Ba4 O3 (P-43m) was studied in evGW0@r2SCAN, where its calculated maximum gap around the Fermi energy equals 0.779 eV and its calculated energy of the lowest unoccupied state relative to the highest occupied state equals 0.334 eV.

Within PET-OMat-S (machine-learned potential), cubic monostrontium ruthenate is found to have an isotropic aggregate VP of 6.064 km/s, a shear sound speed (polycrystalline) of 3.107 km/s and an elastic Debye temperature θD of 446.3 K. Measurements on SrRuO3 (Pnma) find a longitudinal speed of sound of 6.312 km/s (polycrystal, 295 K, experimental column of Table IV) and a transverse speed of sound of 3.08 km/s (at 97% of the theoretical density, at room temperature, by ultrasonic pulse-echo, on a sintered polycrystal). Measurements on SrRuO3 (orthorhombic distorted perovskite, Pnma) find a Debye temperature of 368 K (ceramic, calorimetric, thermal relaxation calorimetry).

Within GFN1-xTB (tight binding), a Li substitutional on Nb in 2H-niobium(IV) sulfide (substituted fraction x = 1/8) (remark: doubtful: it relaxed to a cell whose proportions differ from the given one's by over 8%) is found to have a density of states N(E) averaged over approximately EF ± 0.4 eV of 0.870 states/eV per atom.

A Sn substitutional on Co in Heusler FeCo2Ge (substituted fraction x = 1/16) was studied in SevenNet-0 (machine-learned potential), where its substitutional energy equals 2.92 eV.

the Ge2 Ti3 Zr1 (100) surface (I4mm) (film thickness 5.6 Å) was studied in r2SCAN+SOC, where its density of states N(E) averaged over approximately EF ± 0.2 eV equals 1.357 states/eV per atom.

As1 Ba2 Cu1 O1 (P2_1/m) was studied in r2SCAN+rVV10, where its calculated band gap Eg equals 0.67 eV.

Within HSE06+D3(BJ), Ca substituting for Bi (site 2 of 2) in SrBi2O4 (C2/m) (1 in 8) is found to have a calculated maximum gap around the Fermi energy of 1.959 eV, a calculated energy of the lowest unoccupied state relative to the highest occupied state of 1.302 eV, a net spin magnetisation per cell of 1 μB and a largest on-site spin moment of 0.355 μB.

Within DFT-PBEsol, a P substitutional on S (next to 2 Co, 1 Cr and 1 Mg) in Co1 Cr1 Mg1 S4 (Imma) (substituted fraction x = 1/16) is found to have a substitutional energy of 1.48 eV.

A Pd substitutional on Ni in Ni2 P2 U1 (I4/mmm) (substituted fraction x = 1/10) was studied in DFT-PBEsol, where its unit-cell parameter a equals 3.722 Å, its lattice parameter c equals 9.950 Å, its ⟨dNN⟩ (dopant site, 4-fold coordination) equals 2.381 Å and its atomic volume change ΔΩ/Ω0 equals 1.696 %.

Within GW (G₀W₀@PBEsol), the dilithium oxide (001) surface (P4_2/mnm) (film thickness 13.8 Å) is found to have a calculated band gap Eg of 5.35 eV. Experimentally, bulk Li2O (Fm-3m) has a band gap of 8.0 eV (single crystal).

The (110) surface of KVCl6 (F-43m) (6.8 Å film) was studied in HISS, where its ionisation energy equals 8.60 eV.

Within DFT-r2SCAN, Ba substituting for K (site 2 of 2) in K2InBiCl6 (R3) (1 in 8) is found to have a substitutional energy of -0.53 eV.

Within DFT-r2SCAN, the Cr1 K1 Se1 Te1 (11-20) surface (R3m) (film thickness 7.9 Å) is found to have a surface energy per unit area of 0.47 J/m2.

Within DFT-r2SCAN, Ga1 Pt6 Ti1 (P4/mmm) is found to have a cell volume per atom of 15.0 Å3/atom.

Within DFT-PBEsol, a (110)-oriented film of Ir1 Rh1 W2 (about 8 Å thick, with nickel in place of the outermost rhodium) is found to have a WF of 4.69 eV.

the Cd5 Hg1 Te6 (100) surface (C2) (film thickness 13.8 Å) was studied in DFT-HSE06, where its calculated band gap Eg equals 1.74 eV.

Al5 Co6 Ti1 (Cmmm) was studied in HSE12, where its density of states N(E) averaged over approximately EF ± 0.4 eV equals 0.336 states/eV per atom.

Within HISS, the Cu1 Ga2 Te4 (101) surface (I-42m) (film thickness 5.2 Å) (remark: doubtful: it includes the strain energy of another functional's geometry) is found to have a surface energy per unit area of 0.44 J/m2.

Ag4 Lu1 (I4/m) was studied in vdW-DF, where its density of states N(E) averaged over approximately EF ± 0.2 eV equals 0.336 states/eV per atom.

An Au substitutional on In in Ag1 Cu1 In1 Mg1 (F-43m) (substituted fraction x = 1/8) was studied in DFT-r2SCAN (remark: doubtful: the cell may not be fully relaxed), where its unit-cell parameter a equals 6.483 Å and its atomic volume change ΔΩ/Ω0 equals -1.167 %.

the Ni1 Se4 V2 (010) surface (C2/m) (film thickness 8.3 Å) was studied in DFT-r2SCAN, where its density of states N(E) averaged over approximately EF ± 0.2 eV equals 0.756 states/eV per atom.

Within DFT (LDA), Te substituting for Sb in CsSnSb (P3m1) (1 in 9) (remark: doubtful: it includes the strain energy of another functional's geometry) is found to have a substitutional energy of -0.02 eV.

Cr1 La1 O1 Se2 (C2/m) was studied in DFT-HSE06, where its largest on-site spin moment equals 3.136 μB.

A neutral Si-on-Ti antisite (site 3 of 3) in HfTi3Si2C6 (P3m1) (48-atom cell) was studied in HSE12s, where its calculated maximum gap around the Fermi energy equals 1.689 eV and its calculated energy of the lowest unoccupied state relative to the highest occupied state equals 1.689 eV.

Within DFT-r2SCAN, a Si substitutional on Cr in chromium aluminium carbide MAX phase (substituted fraction x = 1/16) (remark: doubtful: the cells may be in different spin or electronic states, so their differences needn't come from the stated change) is found to have a substitutional energy of 0.59 eV.

Within DFT-r2SCAN, a Mg substitutional on Sc in Au2 Rh1 Sc1 (P4/mmm) (substituted fraction x = 1/8) is found to have a density of states N(E) averaged over approximately EF ± 0.4 eV of 0.173 states/eV per atom.

Within PET-OMat-S (machine-learned potential), a Ga substitutional on Zn in Hg3 Te5 Zn2 (Cm) (substituted fraction x = 1/6) is found to have a substitutional energy of 0.39 eV.

Within DFT-r2SCAN, the Pt5 Sn1 (100) surface (Cmmm) (film thickness 10.0 Å) is found to have a nearest-neighbor distance averaged over all atoms of 2.753 Å, a film thickness measured between the outermost atomic centers of 8.423 Å and a shortest nearest-neighbor distance of 2.717 Å.

Within DFT (LDA), stannite CuMn2InSe4 is found to have a largest on-site spin moment of 4.498 μB.

Within DFT-HSE06, the Mg2 Se1 Te1 (11-20) surface (P3m1) (film thickness 11.0 Å) is found to have a calculated band gap Eg of 3.28 eV.

Within optB86b-vdW, the Ag1 Al1 Hf1 Pd1 (110) surface (F-43m) (film thickness 11.4 Å) is found to have a density of states N(E) averaged over approximately EF ± 0.2 eV of 0.579 states/eV per atom.

A Pd substitutional on Cu in Cd1 Cu2 Ge1 S3 Te1 (Cm) (substituted fraction x = 1/8) was studied in DFT-PBEsol, where its calculated energy of the lowest unoccupied state relative to the highest occupied state equals 0.000 eV.